Calculated properties

TaSiC2 in P63mc, at 3 GPa by PET-OMat-S (machine-learned potential) => volume 12 A^3/atom
AuCuSn8 in C222 by optB88-vdW => volume 26 A^3/atom
B2 NiAl in Pm-3m by EAM (force field) => volume 11 A^3/atom; vs measured: volume 11.96 Å³/atom (diffraction)
B3N2P in Amm2 by PBE+D3(BJ) => volume 11 A^3/atom
Ga2SeS in P63mc, -0.5% biaxial strain in the (0001) plane by r2SCAN+D4 => volume 23 A^3/atom
ordered Ta0.5Nb0.5C in P-6m2, -0.8% biaxial strain parallel to (0001) by DFT (LDA) => volume 13 A^3/atom
CsCl-type CoSi in Pm-3m by DFT-PBE => volume 11 A^3/atom
cubic CsPbCl3, +0.8% biaxial strain parallel to (001) by SevenNet-0 (machine-learned potential) => volume 38 A^3/atom; vs measured: unstrained CsPbCl3 (Pm-3m): volume 35.22 Å³/atom (diffraction)
Rb2PbCl6 in Fm-3m by PBEsol+D3(BJ) => volume 27 A^3/atom; vs measured: volume 29.63 Å³/atom (diffraction)
Y3Ni7B2 in P6_3/mmc by DFT-PBE => volume 13 A^3/atom
SnHgSeTe in Pm, +1.6% biaxial strain parallel to (100) by rVV10 => volume 30 A^3/atom
La2CoIn8 in P4/mmm by PET-OMat-S (machine-learned potential) => volume 25 A^3/atom
ε-FeSi, 6 GPa by DFT-PBE => volume 11 A^3/atom
HfTa3Si8 in Amm2 by DFT-r2SCAN => volume 15 A^3/atom
CePd2Si2 in I4/mmm by DFT-PBEsol => volume 17 A^3/atom
CaNb2O6 in P42/mnm, -2.4% biaxial strain in the (001) plane by DFT-PBEsol => volume 12 A^3/atom; vs measured: unstrained CaNb2O6 (Pbcn): volume 12.41 Å³/atom (diffraction)
SnSiO4 in Pc by DFT (LDA) => volume 15 A^3/atom
La3Al2GaO9 in P-3m1 by MACE-MPA-0 (machine-learned potential) => volume 11 A^3/atom
GaIn2BP4 in Pm by DFT-PBE => volume 21 A^3/atom
B5N3Sb2 in R3m by DFT-PBEsol => volume 10 A^3/atom
B2 TiPd in Pm-3m by AM05 => volume 15 A^3/atom; vs measured: volume 16.08 Å³/atom (diffraction)
TiWCN in P3m1, -3% axial strain in the [0001] direction by DFT (LDA) => volume 10 A^3/atom
Cd2AsCl in P3m1, +2% axial strain in the [0001] direction by MACE-MPA-0 (machine-learned potential) (remark: doubtful: it relaxed to a cell whose proportions differ from the given one's by over 8%) => volume 32 A^3/atom
ZnVO3 in Cmcm by DFT-PBEsol => volume 14 A^3/atom